Simulation summary

[r2SCAN meta-GGA] tetragonal Zr4PdPt (P4/mmm, no. 123): crystal density = 9.223 g/cm³, average nearest-neighbor distance = 2.898 Å, lattice parameter a = 3.352 Å, unit-cell parameter c = 10.68 Å, average distance from the Pt site to its 12 nearest neighbors = 3.043 Å
[DFT (PBEsol)] monoclinic WZrSi2 (P21/m, no. 11), at the lattice parameters of WTiSi2: electron-phonon coupling parameter = 0.395, electronic MFP λ_e (T = 300 K) = 5.859 nm
[DFT-LDA] tetragonal FeNi2ZnN (P4/mmm, no. 123): volume per atom = 10.0 A^3/atom
[r2SCAN meta-GGA] tetragonal Ni2CuAl (I4/mmm, no. 139), biaxial ε_∥ = -0.5%, (001) plane: DOS near E_F (about ±0.2 eV) = 0.315 states/eV per atom, mean carrier speed at the Fermi energy = 6.930 10⁵ m/s, ΔE vs. the undeformed cell = 0.303 meV/atom, mean in-plane stress σ_∥ (positive = tensile) = -0.766 GPa
[DFT-LDA] zinc-blende ZnO, +2.4% strain applied along the [001] axis (remark: without LO-TO splitting): ω_max(Γ) = 419 1/cm; vs observed: ZnO (P63mc): highest zone-centre phonon 552 cm⁻¹ (the silent B1 mode, at 10 K, by inelastic neutron scattering, on a single crystal)
[HSE06 hybrid DFT] orthorhombic V3NbN4 (Pmm2, no. 25), at the lattice parameters of Ta3NbN4: calculated band gap E_g = 0.00 eV
[r2SCAN meta-GGA] OsRuFe2P8 (C2/m), +2% uniaxial strain along [001], other dimensions held: softest optical mode frequency at q = 0 (negative if unstable) = 124.2 1/cm
[HSE06+D3] Al4Te2SeS (R3m): calculated band gap E_g = 1.84 eV
[DFT (PBEsol)] CuHg2InS4 (Cm), on the lattice of CuHg2InSe4: average nearest-neighbor distance = 2.491 Å, average distance from the S site to its 4 nearest neighbors = 2.582 Å
[DFT (PBEsol)] Ti2VWN2 (P4mm) (remark: without LO-TO splitting): ω_max(Γ) = 566 1/cm
[SevenNet-0 (machine-learned potential)] rhombohedral Zn2HgO3 (R-3m, no. 166): Voigt–Reuss–Hill shear modulus = 14.97 GPa, modulus of elasticity (Hill average) = 43.11 GPa, C11 = 127.3 GPa, C12 = 110.0 GPa, C13 = 86.85 GPa, C33 = 308.9 GPa
[SevenNet-l3i5 (machine-learned potential)] tetragonal VPd2Pt (P4/mmm, no. 123), (100) in-plane biaxial strain of -2.4%, no out-of-plane cell relaxation: softest optical mode frequency at q = 0 (negative if unstable) = 59.61 1/cm